{"formula": "BAs", "sg": "P6₃/mmc, no. 194", "case": "2D form, 3 layers", "xc": "r²SCAN", "calculated lowest direct band-gap energy E_dir [eV]": 0.231, "lab value": "bulk BAs (F-43m): smallest direct gap 4.12 eV (298 K, ellipsometry)"}
{"formula": "CaZrBi2", "sg": "R-3m", "case": "(11-20) surface, 4.3 Å film", "xc": "GGA-PBE", "calculated lowest direct band-gap energy E_dir [eV]": 0.758}
{"formula": "CdBiO2Br", "sg": "P21/m", "case": "(010) surface, 8.4 Å film", "xc": "GGA-PBE", "calculated lowest direct band-gap energy E_dir [eV]": 2.909}
{"formula": "Pb₃SeTe₂", "sg": "P-3m1, no. 164", "xc": "HSEsol", "calculated lowest direct band-gap energy E_dir [eV]": 0.897}
{"formula": "3C-SiC (110)", "sg": "F-43m, no. 216", "case": "14.0 Å film, hydrogen-capped", "xc": "HSE06@PBE", "calculated lowest direct band-gap energy E_dir [eV]": 2.681, "lab value": "bulk SiC (cubic, F-43m): smallest direct gap 6.0 eV (300 K)"}
{"formula": "InGa₅Se₄S₂", "sg": "Cm, no. 8", "case": "2D form, 1 layer", "xc": "HSE06@PBE", "calculated lowest direct band-gap energy E_dir [eV]": 2.958}
{"formula": "Li3PS4", "sg": "I-42m", "case": "(100) surface, 14.0 Å film", "xc": "LDA", "calculated lowest direct band-gap energy E_dir [eV]": 1.913}
{"formula": "yttrium scandium gallium nitride Y₂ScGaN₄", "sg": "R3m, no. 160", "xc": "r²SCAN+rVV10", "calculated lowest direct band-gap energy E_dir [eV]": 1.759}
{"formula": "hafnium zirconium sulfide HfZrS₄", "sg": "P2/m, no. 10", "case": "2D form, 2 layers", "xc": "HSE06@PBE", "calculated lowest direct band-gap energy E_dir [eV]": 2.008}
{"formula": "β-TaNO (010)", "case": "10.1 Å film", "xc": "WC", "calculated lowest direct band-gap energy E_dir [eV]": 0.731, "lab value": "bulk TaNO (P21/c): smallest direct gap 2.67 eV (powder, optical)"}
{"formula": "BN", "sg": "P-6m2, no. 187", "case": "2D form, 2 layers", "xc": "r²SCAN+rVV10", "calculated lowest direct band-gap energy E_dir [eV]": 5.184, "lab value": "BN (hexagonal (h-BN), P63/mmc): smallest direct gap 6.45 eV (film, doped, 300 K, photocurrent excitation spectroscopy)"}
{"formula": "In₂Ga₂SSe₃", "sg": "Cm, no. 8", "xc": "LDA", "calculated lowest direct band-gap energy E_dir [eV]": 0.417}
{"formula": "4H-ZnS (11-20)", "case": "5.7 Å film", "xc": "GGA-PBEsol", "calculated lowest direct band-gap energy E_dir [eV]": 2.693, "lab value": "bulk ZnS (4H, P63mc): band gap 3.85 eV"}
{"formula": "BiSbSe₃", "sg": "R3m, no. 160", "case": "2D form, 2 layers", "xc": "r²SCAN+D3(BJ)", "calculated lowest direct band-gap energy E_dir [eV]": 0.574}
{"formula": "sodium bismuth telluride NaBiTe₂", "sg": "R3m, no. 160", "case": "(11-20) slab, 5.2 Å film", "xc": "LDA", "calculated lowest direct band-gap energy E_dir [eV]": 0.998}
{"formula": "3R-MoS2", "sg": "R3m", "case": "sheet, 1 layer", "xc": "PBE+D3(BJ)", "calculated lowest direct band-gap energy E_dir [eV]": 1.786}
{"formula": "Ta₂AsP (010)", "sg": "Imm2, no. 44", "case": "3.4 Å film", "xc": "LDA", "remark": "doubtful: the gap is so narrow that the bands may be crossed or inverted", "calculated lowest direct band-gap energy E_dir [eV]": 0.060}
{"formula": "alpha-cristobalite-like CO₂", "xc": "WC", "calculated lowest direct band-gap energy E_dir [eV]": 6.507}
{"formula": "Y2O3", "sg": "R-3c", "case": "(0001) surface, 5.0 Å film", "xc": "HSE06@PBE", "calculated lowest direct band-gap energy E_dir [eV]": 3.863, "lab value": "bulk Y2O3 (Ia-3): band gap 5.7 eV"}
{"formula": "MgO", "sg": "Fm-3m", "case": "(001) surface, 8.5 Å film", "xc": "LDA (VWN)", "calculated lowest direct band-gap energy E_dir [eV]": 3.560, "lab value": "bulk MgO (rock salt, Fm-3m): band gap 7.7 eV"}
{"formula": "ScInO3", "sg": "C2/m", "case": "(100) surface, 17.3 Å film", "xc": "GGA-PBEsol", "calculated lowest direct band-gap energy E_dir [eV]": 2.453}
{"formula": "TiSSe", "sg": "P6₃mc, no. 186", "case": "2D form, 2 layers", "xc": "GGA-PBEsol", "calculated lowest direct band-gap energy E_dir [eV]": 0.597}
{"formula": "sodium indium sulfide NaInS₂", "sg": "R-3m, no. 166", "case": "(11-20) slab, 7.6 Å film", "xc": "GGA-PBE", "calculated lowest direct band-gap energy E_dir [eV]": 2.287}
{"formula": "HgZnSSe", "sg": "P3m1, no. 156", "xc": "optB88-vdW", "calculated lowest direct band-gap energy E_dir [eV]": 0.190}